Simulation summary

crystal	symmetry	case	observed	theory	remark	result
SbTaCl8	Cmmm, No. 65	at 0.5 GPa	-	PBE+D3(BJ)	-	harmonic mean of the directional hole effective masses 0.816 m0
MoMg	Pm-3m	-	-	DFT (PBEsol)	-	volume 16.5 A^3/atom
CoPt3SiGe3	Pm, No. 6	-	-	DFT (PBEsol)	-	ρ 12.37 g cm⁻³; mean nearest-neighbour (NN) spacing 2.402 angstrom; unit cell dimension a 5.506 angstrom; cell parameter along the b axis 3.587 angstrom; lattice constant c 6.053 angstrom; β (conventional cell) 90.29 °
Y6ScGaN8	C2/m, No. 12	-	-	DFT (PBEsol)	doubtful: the gap is so narrow that the bands may be inverted	electron effective mass 0.19 m0
In5Al2GaSe8	C2, No. 5	-	-	r2SCAN meta-GGA	-	enthalpy of formation -0.67 eV per atom
PbHF	F-43m, No. 216	-	-	PET-OMat-S (machine-learned potential)	without LO-TO splitting	highest optical phonon frequency at Γ 551 cm⁻¹
Ba7CaSn8O24	Pm-3m, No. 221	-	-	DFT (PBE)	-	volume 14.5 A^3/atom
spinel CuCo2S4	-	-	-	WC	-	average DOS within approximately ±0.4 eV of the Fermi level 0.487 states/eV per atom
CdZnSnO4	Imma, No. 74	-	-	DFT (PBEsol)	-	electron effective mass 0.17 m0
Cd3Zn3SSe5	P3m1, No. 156	-	-	Stillinger-Weber (force field)	without LO-TO splitting	highest optical phonon frequency at Γ 420 cm⁻¹
NiS	Fm-3m, No. 225	-0.5% biaxial strain in the (001) plane	-	DFT (PBEsol)	-	density of states at the Fermi energy 0.641 states/eV per atom; average band velocity magnitude at E_F 7.053 10⁵ m/s; strain-induced change in total energy 0.736 meV per atom; mean in-plane normal stress in the tension-positive convention -1.751 GPa
SnSi3C4	P-43m, No. 215	-1% uniaxial strain along [111]	-	DFT (PBEsol)	-	wavenumber of the lowest-lying optical phonon at the Brillouin zone centre (negative if imaginary) 217.3 cm⁻¹
AuAl2	P-3m1, No. 164	-	-	PET-OMat-S (machine-learned potential)	-	G_H 41.29 GPa; isotropic Young's modulus in the Voigt–Reuss–Hill (VRH) scheme 108.5 GPa; stiffness matrix element C11 116.7 GPa; stiffness matrix element C12 64.95 GPa; stiffness matrix element C13 82.95 GPa; stiffness matrix element C33 238.4 GPa
KMgBi	P4/nmm, No. 129	-	-	DFT-LDA	-	volume 31.5 A^3/atom
LiFeF4	Cmmm, No. 65	-	-	LAK	not the ground state	net magnetization 0.83 μB/atom
rock-salt LiCl	-	-2% biaxial strain in the (001) plane	unstrained LiCl (rock salt, Fm-3m): density 2.068 g/cm³ (295 K, X-ray density)	DFT (PBEsol)	-	ρ 2.226 g cm⁻³; mean nearest-neighbour (NN) spacing 2.482 angstrom; shortest Cl–neighbor distance in the first coordination shell 2.482 angstrom; distance from Cl to its farthest first-shell neighbor 2.567 angstrom; relative change in the (001) interplanar spacing 1.395 %
NiCu2Zn	P4/mmm, No. 123	-1% biaxial strain in the (001) plane	unstrained NiCu2Zn (P4/mmm): volume 12.01 Å³/atom (diffraction)	PET-MAD-S 1.6 (machine-learned potential)	-	volume 11.4 A^3/atom
Sn2Ge2SeTe3	-	sheet, -0.8% biaxial strain in its plane	-	HSE03	doubtful: the step to a band edge, which was taken from another method's bands, may not hold here	calculated direct band gap 0.421 eV
Ga3AlN4	Cm, No. 8	on the lattice of In3AlN4	-	r2SCAN meta-GGA	-	electron effective mass 0.11 m0
Ge5Si11	Pm, No. 6	-2% biaxial strain in the (010) plane	-	Tersoff (force field)	-	strain-induced change in total energy 10.00 meV per atom; mean in-plane normal stress in the tension-positive convention -3.955 GPa
ZrSiO	P4/nmm, No. 129	-	-	PW91	-	calculated E_gap 0.00 eV
GeHf2C2Sn	Imm2, No. 44	-	-	DFT (PBE)	doubtful: it includes the strain energy of another functional's geometry	enthalpy of formation 0.08 eV per atom
Ge4Si	Imma, No. 74	-3% biaxial strain in the (001) plane	-	Tersoff (force field)	-	strain-induced change in total energy 19.86 meV per atom; mean in-plane normal stress in the tension-positive convention -4.931 GPa
Bi2TlAlO6	P4/mmm	-	-	HSE06 hybrid DFT	-	calculated E_gap 0.00 eV
Cd2SeTe	R3m, No. 160	+3% biaxial strain in the (0001) plane	-	DFT (PBEsol)	-	unit cell dimension a 4.584 angstrom; lattice constant c 21.25 angstrom; ρ 5.558 g cm⁻³; mean nearest-neighbour (NN) spacing 2.707 angstrom; shortest Te–neighbor distance in the first coordination shell 2.808 angstrom; distance from Te to its farthest first-shell neighbor 2.817 angstrom
Pb3HfTi2O9	Cmmm, No. 65	at 8 GPa	-	r2SCAN meta-GGA	-	unit cell dimension a 5.579 angstrom; cell parameter along the b axis 16.73 angstrom; lattice constant c 3.968 angstrom; ρ 9.327 g cm⁻³; mean nearest-neighbour (NN) spacing 2.081 angstrom; shortest O–neighbor distance in the first coordination shell 1.900 angstrom
Ba2PbSnO6	Fm-3m, No. 225	-	-	RPBE	-	wavenumber of the lowest-lying optical phonon at the Brillouin zone centre (negative if imaginary) -169.6 cm⁻¹
Ag9InAuBi	P3m1	-	-	DFT (PBE)	doubtful	average DOS within approximately ±0.4 eV of the Fermi level 0.270 states/eV per atom
MgSn2O5	Cmcm, No. 63	-	-	SevenNet-0 (machine-learned potential)	-	enthalpy of formation -1.93 eV per atom
TiWO5	Amm2, No. 38	-2.4% biaxial strain in the (001) plane	-	DFT (PBE)	-	strain-induced change in total energy 24.44 meV per atom; mean in-plane normal stress in the tension-positive convention -11.69 GPa
LiScF4	R-3m, No. 166	at 2.5 GPa	-	LAK	-	calculated E_gap 6.69 eV
BiSb3Se2Te4	-	sheet, -0.5% biaxial strain in its plane	-	HSE06@PBE	-	E_vac − E_CBM 4.19 eV